Calculated properties

Q: What does r2SCAN give for a neutral Sb vacancy (next to 1 Ga and 3 In) in In3Ga2Sb5 (Cm) (30-atom cell)?
A: The average displacement of first-nearest-neighbor atoms away from the defect site is -0.298 angstrom and the maximum change in position of a host atom is 0.936 angstrom.

Measurements on Au4Al (P213) find a volume of 16.59 Å³/atom (diffraction).
Q: What does r²SCAN+SOC give for Au4Al (Cmmm)?
A: The average volume per atom is 17.9 Å³ per atom.

Q: What does HSE06 give for a neutral interstitial C atom (C<sub>i</sub>) in Al<sub>11</sub>Re<sub>4</sub> (P-1) (30-atom cell, Re-rich growth conditions) (remark: doubtful: it includes the strain energy of another functional's geometry)?
A: The E<sub>form</sub> is 1.79 eV.

Task: estimate the HISS result for a Ga-on-Sn substitution (Ga<sub>Sn</sub>) (next to 4 Hf, 4 Nb and 1 Zr) in Sn<sub>2</sub>Nb<sub>2</sub>ZrHf (I4mm) (substituted fraction x = 1/10).
Answer: DOS within ~0.4 eV of E<sub>F</sub> 0.433 states/eV per atom

Q: What does r²SCAN+rVV10 give for a 2D form of SnHf<sub>3</sub>S<sub>8</sub> (P2/m) (2 ML)?
A: The harmonic average of the effective mass of holes over crystal directions is 0.421 mₑ.

Task: estimate the PBEsol result for the (1 0 0) face of ordered PbSe<sub>0.4</sub>Te<sub>0.6</sub> (Immm) (6.7-Å-thick slab) (remark: doubtful: the cells may differ in a second way, such as a distortion that only some of them made, so their differences needn't come from the stated change).
Answer: electron affinity χ 4.30 eV

Task: estimate the DD-RSH-CAM result for Zn<sub>6</sub>S<sub>5</sub>Se (C222).
Answer: theoretical largest gap near E<sub>F</sub> 3.726 eV and theoretical energy gap between occupied and unoccupied states 3.726 eV

Task: estimate the PBEsol result for a (001) thin film of AuPd<sub>8</sub>Fe<sub>2</sub> (~12 Å thick, indexed on the ordered crystal's axes, outermost Pd replaced by Pt).
Answer: magnetic moment 0.81 μB/atom

Task: estimate the PBEsol result for the (1 1 0) face of Zn<sub>12</sub>CoMg (C2/m) (11.7-Å-thick slab).
Answer: γ<sub>surf</sub> 1.24 J/m²

Task: estimate the PET-OMat-S (machine-learned potential) result for the (010) surface of Ni3Si4 (C2/m) (7.2 Å film).
Answer: γ<sub>surf</sub> 1.59 J/m²

Q: What does PBEsol give for Al<sub>2</sub>Tl<sub>2</sub>Li<sub>4</sub>Se<sub>3</sub>S<sub>5</sub> (P1)?
A: The crystal density is 4.055 g cm⁻³, the average nearest-neighbor distance is 2.365 angstrom, the lattice parameter a is 6.823 angstrom, the b is 6.838 angstrom, the c-axis lattice parameter is 8.149 angstrom and the mean Se–neighbor distance (4 nearest neighbors) is 2.524 angstrom.

Task: estimate the r²SCAN+D3(BJ)-ATM result for Zn on the B site in SrB2F8 (#12) (1 in 8).
Answer: total magnetization of the cell 1 μ_B and largest local spin magnetic moment μ<sub>spin</sub> 0.213 μ_B

Task: estimate the LDA result for a neutral O vacancy (V<sub>O</sub>) in Ti<sub>5</sub>Ge<sub>3</sub>O (P6<sub>3</sub>/mcm) (relative to the pure elements, supercell of 36 atoms) (remark: doubtful: it includes the strain energy of another functional's geometry).
Answer: E<sub>form</sub> 5.40 eV

Q: What does HSE06 give for a Fe-on-Mn substitution (Fe<sub>Mn</sub>) in A-site-ordered perovskite Mn<sub>4</sub>Cu<sub>3</sub>CaO<sub>12</sub> (x_Fe = 12.5%) (remark: doubtful: the moment doesn't fit the electron count, so bands are partly filled on this k-mesh)?
A: The theoretical largest gap near E<sub>F</sub> is 0.925 eV, the theoretical energy gap between occupied and unoccupied states is 0.000 eV, the total magnetization of the cell is 19.75 μ_B and the largest local spin magnetic moment μ<sub>spin</sub> is 3.890 μ_B.

Task: estimate the TASK result for Sn<sub>3</sub>HfS<sub>6</sub>Se<sub>2</sub> (P3m1).
Answer: theoretical largest gap near E<sub>F</sub> 1.109 eV and theoretical energy gap between occupied and unoccupied states 1.109 eV

Q: What does r2SCAN give for a (11-20) thin film of Al<sub>2</sub>Pt<sub>4</sub>YMg (~9 Å thick, indexed on the ordered crystal's axes, outermost Mg replaced by Cd)?
A: The E<sub>vac</sub> − E<sub>F</sub> is 4.37 eV.